Simulation summary

Na6B2Se5S in P1, #1 | r2SCAN | volume per atom: 23.0 Å³ per atom
PVO4 in I-4, #82 | PET-OMat-S (machine-learned potential) | volume per atom: 18.0 Å³ per atom; vs experiment: PVO4 (Cmcm): volume 10.65 Å³/atom (diffraction)